compound & symmetry & system & expt. & method & remark & result \\
\hline
orthorhombic Mn$_3$Sn$_2$ & Pnma, #62 & shear strain of +5.4% between the [100] and [010] directions & unstrained Mn3Sn2 (Pnma): ordered moment = 2.3 μB (powder, for Mn, neutron diffraction at low temperature) & DFT (PBEsol) & - & density of states within about 0.4 eV of the Fermi level 0.934 states/eV per atom; spin polarisation near the Fermi level -5.30 %; largest spin moment on one atom 2.487 μB; energy relative to the unstrained cell 9.503 meV/atom; shear stress 3.579 GPa \\
trigonal Ta$_2$W$_4$C$_3$N$_3$ & P3m1, #156 & - & - & PET-OMat-S (machine-learned potential) & - & volume 11 Å³ per atom \\
tetragonal Ca$_2$NiAu$_3$Ga$_4$ & P$\bar{4}$m2, #115 & biaxially strained by +3.6% in the (100) plane & - & r2SCAN meta-GGA & - & volume 20 Å³ per atom \\
tetragonal Ta$_3$Mo$_4$ & I4/mmm, #139 & - & - & PET-OMat-S (machine-learned potential) & - & volume 17 Å³ per atom \\
trigonal TlMgSbBr$_6$ & P$\bar{3}$1m, #162 & - & - & WC & doubtful: it includes the strain energy of another functional's geometry & formation energy -1.0 eV per atom \\
triclinic Mg$_2$Cd$_2$ZnS$_5$ & P1, #1 & P1 ordering, 55% unlike pairs & - & PET-OMAD-S+D3(BJ) (machine-learned potential) & - & energy relative to the Cm order -1.271 meV/atom \\
cubic CoIr$_3$ & Pm$\bar{3}$m, #221 & - & - & r2SCAN meta-GGA & - & volume 13 Å³ per atom \\
orthorhombic V$_2$MoCoIr$_2$Si$_3$ & Amm2, #38 & - & - & MACE-MPA-0 (machine-learned potential) & without LO-TO splitting & highest zone-center phonon 431 cm⁻¹ \\
CoCu3Sn4 & P-3m1 & - & - & DFT (PBEsol) & - & elastic constant C33 161.5 GPa; elastic constant C44 68.98 GPa; Poisson's ratio (Hill average) 0.322; longitudinal speed of sound in a polycrystal 4.343 km/s; transverse speed of sound in a polycrystal 2.226 km/s; elastic Debye temperature 284.6 K \\
rhombohedral YTaNi$_2$Sn$_2$ & R3m, #160 & - & - & MACE-MPA-0 (machine-learned potential) & - & volume 20 Å³ per atom \\
ZnGeAs2 & Ama2 & - & - & DFT-LDA & doubtful: it includes the strain energy of another functional's geometry & energy relative to the I-42d order 32.69 meV/atom \\
cubic CoRh$_2$S$_4$ & Fd$\bar{3}$m, #227 & - & - & SCAN+rVV10 & - & density of states within about 0.4 eV of the Fermi level 0.568 states/eV per atom \\
tetragonal TaMnNi$_2$ & P4/mmm, #123 & - & - & HSE06 hybrid DFT & - & calculated band gap 0.0 eV \\
trigonal Ca$_3$Ga$_3$Si$_2$SbO$_{14}$ & P321, #150 & - & - & TM & doubtful: it includes the strain energy of another functional's geometry & formation energy -2.6 eV per atom \\
rock-salt YSe & Fm$\bar{3}$m, #225 & 3 GPa & YSe (Fm-3m) at ambient pressure: volume = 23.19 Å³/atom (diffraction) & DFT (PBEsol) & - & volume 22 Å³ per atom \\
hexagonal HgO & - & biaxially strained by +1.5% in the (10$\bar{1}$0) plane, cell otherwise fixed & - & vdW-DF-C09 & - & electron effective mass 1.75 electron masses \\
tetragonal BaRh$_2$B$_2$ & I4/mmm, #139 & - & - & HSE06 hybrid DFT & - & calculated band gap 0.0 eV \\
hexagonal AlB$_2$P$_3$ & P6$_3$mc, #186 & - & - & r2SCAN meta-GGA & - & median energy of the optical transitions 5.604 eV \\
cubic Sc$_6$In$_2$N & Fm$\bar{3}$m, #225 & - & - & DFT (PBEsol) & - & volume 20 Å³ per atom \\
rock-salt HfN & Fm-3m & - & volume = 11.53 Å³/atom (diffraction) & WC & - & volume 11 Å³ per atom \\
rhombohedral Hg$_2$Zn$_3$Se$_4$Te & R3m, #160 & 2 GPa & - & HSE06 hybrid DFT & - & calculated smallest direct gap 0.760 eV \\
trigonal Sc$_4$TiMnPt$_6$ & P$\bar{3}$m1, #164 & - & - & PET-OMat-S (machine-learned potential) & without LO-TO splitting & highest zone-center phonon 323 cm⁻¹ \\
orthorhombic Sc$_{10}$Sb$_3$As$_5$Te$_2$ & Amm2, #38 & - & - & DFT (PBEsol) & - & density of states within about 0.4 eV of the Fermi level 0.275 states/eV per atom \\
monoclinic YLuCl$_2$Br$_4$ & C2, #5 & biaxially strained by -0.75% in the (001) plane & - & r2SCANh & - & calculated smallest direct gap 5.320 eV \\